Computed values

Q: What does r2SCAN give for V$_6$AuAl (space group No. 200)?
A: The closest V–V contact distance is 2.41 Å, the minimum V–Al interatomic distance is 2.71 Å and the minimum V–Au interatomic distance is 2.72 Å.

Task: estimate the r²SCAN+rVV10 result for K$_2$SnTeSe$_2$ (space group No. 2).
Answer: minimum Sn–Se interatomic distance 2.48 Å, minimum Sn–Te interatomic distance 2.80 Å and minimum K–Se interatomic distance 3.30 Å

Q: What does r2SCAN give for RbCoScS$_3$ (space group No. 11)?
A: The occupied S 3p band centre relative to the VBM is -2.72 eV.

Task: estimate the r²SCAN+U+rVV10 result for MnC2O4·2H2O (space group C2/c).
Answer: electron effective mass m$_e$* at 4° to [101] 2.6 m₀, electron effective mass along [010] 3.1 m₀ and electron effective mass m$_e$* at 7° to [10$\bar{1}$] 4.5 m₀

Q: What does r2SCAN give for La2Ni3RhSn4 (space group P-4m2)?
A: The density of states at the Fermi level with spin-orbit coupling is 0.56 per eV per atom.

Task: estimate the r²SCAN+rVV10 result for BiTeAt (space group No. 156).
Answer: minimum Bi–Te interatomic distance 3.05 Å and minimum Bi–At interatomic distance 3.34 Å

Task: estimate the r2SCAN result for ScTiGe (space group No. 139).
Answer: local magnetic moment on Sc 0.26 μ_B, local magnetic moment on Ti 0.91 μ_B and local magnetic moment on Ge -0.06 μ_B

Q: What does r2SCAN give for glaserite-type thallium molybdate (remark: elastically unstable)?
A: The elastic stiffness C11 is 29.5 GPa, the elastic stiffness C12 is 30.4 GPa, the elastic stiffness C13 is 20.9 GPa, the elastic stiffness C33 is 45.4 GPa, the elastic stiffness C44 is 3.1 GPa and the elastic stiffness C14 is 9.1 GPa.

Q: What does r2SCAN give for CaNi4Ir2 (space group I4/mmm)?
A: The closest Ni–Ni contact distance is 2.38 Å, the closest Ir–Ir contact distance is 2.53 Å and the minimum Ca–Ni interatomic distance is 2.68 Å.

Task: estimate the r²SCAN+U result for Sr2MnWO6 (space group P21/c, monoclinic).
Answer: hole effective mass m$_h$* at 6° from [001] 3.3 m₀, m$_h$* (∥ b) 6.5 m₀ and hole mass 6° off the bc-plane normal 42 m₀

Q: What does r2SCAN give for Ni$_{12}$AlSb$_3$ (space group No. 123)?
A: The small-sphere absorption in water over the 400–700 nm range is 20 μm²/μm³ and the small-sphere absorption in water over the 700–1350 nm range is 3.1 μm²/μm³.

Task: estimate the r2SCAN result for Cs$_3$Hg$_2$CdF$_9$ (space group No. 164).
Answer: average volume per atom 18.8 Å³ per atom

Q: What does r2SCAN give for anglesite (lead(II) sulfate) (space group No. 62)?
A: The calculated dE_g^dir/d ln V is -3.64 eV and the B is 53.4 GPa.
Measurements on PbSO4 (Pnma) find a bulk modulus of 59 GPa (synchrotron X-ray diffraction in a diamond anvil cell).

Task: estimate the r²SCAN+U result for TlCoSbF6 (space group P3, trigonal).
Answer: size of the spin moment per cobalt atom with spin-orbit interaction included 2.61 μ_B and net spin moment with SOC 3.00 μB per formula unit

Task: estimate the r2SCAN result for V$_2$Mn$_4$GeSi (space group No. 123).
Answer: magnetic moment per atom 1.22 μB/atom

Q: What does r2SCAN give for BaAu2Ge (space group I-4m2)?
A: The bulk modulus B$_0$ is 60 GPa.